Formula; Symmetry; experiment; Functional; Mean atomic volume [Å³/atom]
nickel orthoborate; Pnnm, no. 58; volume = 9.07 Å³/atom (diffraction); PBE; 9
strontium tetraborate; Pmn21, no. 31; volume = 8.37 Å³/atom (diffraction); LDA; 8